First-principles data

AgCo3Nb2 (R-3m) (uniaxial [1-100] strain of -1.5%) was studied in PBE, where its near-Fermi-level density of states (DOS, window half-width ≈ 0.2 eV) equals 1.547 states/eV per atom, its spin polarization P close to the Fermi level equals -19.05 %, its largest atomic spin magnetic moment equals 1.363 μB, its strain energy Es equals 2.071 meV per atom and its axial stress under uniaxial loading (tensile positive) equals -3.053 GPa.
Within r2SCAN, ordered Si0.5Ge0.2Sn0.3 (R3m) (remark: doubtful) is found to have a near-Fermi-level density of states (DOS, window half-width ≈ 0.2 eV) of 0.115 states/eV per atom.
NiMo (P4/mmm) was studied in PBEsol, where its near-Fermi-level density of states (DOS, window half-width ≈ 0.2 eV) equals 1.055 states/eV per atom, its spin polarization P close to the Fermi level equals -8.01 % and its largest atomic spin magnetic moment equals 0.102 μB.
Within r2SCAN, CuPt-ordered GaAs0.5Sb0.5 (constrained to the Al2AsSb lattice) (remark: doubtful) is found to have a near-Fermi-level density of states (DOS, window half-width ≈ 0.2 eV) of 0.011 states/eV per atom.
Within PBE, Al4Ni2CoCu (Pmmm) is found to have a near-Fermi-level density of states (DOS, window half-width ≈ 0.2 eV) of 0.463 states/eV per atom.
Bi2LiKO6 (R3m) (constrained to the KLiNb2O6 lattice) was studied in LAK, where its near-Fermi-level density of states (DOS, window half-width ≈ 0.2 eV) equals 0.992 states/eV per atom.
Within r2SCAN, SnGeSi (Imm2) ((100)-plane biaxial strain: +0.8%) is found to have a near-Fermi-level density of states (DOS, window half-width ≈ 0.2 eV) of 0.052 states/eV per atom, a strain energy Es of 1.417 meV per atom and a mean in-plane stress σ∥ (positive = tensile) of 1.149 GPa.
Al2Au2Pr (P4/nmm) ((110)-plane biaxial strain: +1.5%) was studied in PBEsol (remark: doubtful), where its near-Fermi-level density of states (DOS, window half-width ≈ 0.2 eV) equals 1.868 states/eV per atom and its strain energy Es equals -0.901 meV per atom.
Cu3Zn2Ca (Cmmm) ([100] axis strained by +3%, remaining dimensions unchanged) was studied in revPBE (remark: doubtful: the k-mesh, or the interpolation on it, may be too coarse), where its near-Fermi-level density of states (DOS, window half-width ≈ 0.2 eV) equals 0.450 states/eV per atom.
Hf4CN3 (R-3m) was studied in LDA, where its near-Fermi-level density of states (DOS, window half-width ≈ 0.2 eV) equals 0.272 states/eV per atom.
When Mo (Im-3m) is measured, the shear modulus is 126 GPa (polycrystal, 293 K), the Young's modulus is 324 GPa (wire), the C11 is 460 GPa (bcc, single crystal, 298 K) and the C12 is 163 GPa (body-centered cubic, quoted earlier experiment). Mo (Im-3m) was studied in r2SCAN, where its near-Fermi-level density of states (DOS, window half-width ≈ 0.2 eV) equals 0.562 states/eV per atom, its average Fermi velocity equals 8.382 10⁵ m/s, its shear modulus (VRH average) equals 127.6 GPa, its Young's modulus (Voigt–Reuss–Hill average) equals 331.5 GPa, its single-crystal elastic constant C11 equals 496.6 GPa and its single-crystal elastic constant C12 equals 164.3 GPa.
Within LDA, InAu2Yb (Fm-3m) is found to have a near-Fermi-level density of states (DOS, window half-width ≈ 0.2 eV) of 1.036 states/eV per atom and an average Fermi velocity of 3.900 10⁵ m/s.
Within PBEsol, Nb2CaBaO6 (P4/mmm) ((001)-plane biaxial strain: -2%) is found to have a near-Fermi-level density of states (DOS, window half-width ≈ 0.2 eV) of 0.243 states/eV per atom, a strain energy Es of 13.78 meV per atom and a mean in-plane stress σ∥ (positive = tensile) of -8.862 GPa.
Within LDA+SOC, GdRu2Ge2 (I4/mmm) is found to have a near-Fermi-level density of states (DOS, window half-width ≈ 0.2 eV) of 0.725 states/eV per atom and a largest atomic spin magnetic moment of 6.830 μB.
Within PBE+D3(BJ), VScAs3I3 (Pm) ((001)-plane biaxial strain: +2.4%) is found to have a near-Fermi-level density of states (DOS, window half-width ≈ 0.2 eV) of 0.519 states/eV per atom, a spin polarization P close to the Fermi level of 70.43 %, a largest atomic spin magnetic moment of 2.048 μB, a strain energy Es of 6.095 meV per atom and a mean in-plane stress σ∥ (positive = tensile) of 1.398 GPa.
CuSnO2 (P4mm) (+0.5% biaxial strain in the (001) plane) was studied in rev-vdW-DF2, where its near-Fermi-level density of states (DOS, window half-width ≈ 0.2 eV) equals 0.398 states/eV per atom, its average Fermi velocity equals 3.394 10⁵ m/s, its strain energy Es equals 0.690 meV per atom and its mean in-plane stress σ∥ (positive = tensile) equals 0.959 GPa.
A two-dimensional (2D) nanosheet of WSnS2Se2 was studied in LDA, where its near-Fermi-level density of states (DOS, window half-width ≈ 0.2 eV) equals 0.324 states/eV per atom.
FeRuBi2O6 (R3) was studied in PBE, where its near-Fermi-level density of states (DOS, window half-width ≈ 0.2 eV) equals 0.667 states/eV per atom, its spin polarization P close to the Fermi level equals 39.97 % and its largest atomic spin magnetic moment equals 3.491 μB.
La2RuAlO6 (P4/mmm) was studied in r2SCAN, where its near-Fermi-level density of states (DOS, window half-width ≈ 0.2 eV) equals 0.186 states/eV per atom and its spin polarization P close to the Fermi level equals -47.06 %.
Within r2SCAN, NbZrSr2O6 (P4/mmm) (at 3 GPa) is found to have a near-Fermi-level density of states (DOS, window half-width ≈ 0.2 eV) of 0.213 states/eV per atom.
CuAu2Pd2Co (Pm) ((001)-plane biaxial strain: +1%) was studied in PBE (remark: doubtful), where its near-Fermi-level density of states (DOS, window half-width ≈ 0.2 eV) equals 0.867 states/eV per atom.
As measured, Pd3Co (phase not stated) has an ordered moment of 2 μB (for Co, neutron diffraction). Within SCAN, Pd3Co (P63/mmc) is found to have a near-Fermi-level density of states (DOS, window half-width ≈ 0.2 eV) of 1.044 states/eV per atom, a spin polarization P close to the Fermi level of -74.93 % and a largest atomic spin magnetic moment of 2.302 μB.
Within PBE, a sheet of NbWS4 is found to have a near-Fermi-level density of states (DOS, window half-width ≈ 0.2 eV) of 0.443 states/eV per atom and an average two-dimensional elastic modulus E2D of 113.5 N/m.
Al2PtIr (P4/mmm) ((001)-plane biaxial strain: +1%) was studied in WC, where its near-Fermi-level density of states (DOS, window half-width ≈ 0.2 eV) equals 0.258 states/eV per atom and its average Fermi velocity equals 7.968 10⁵ m/s.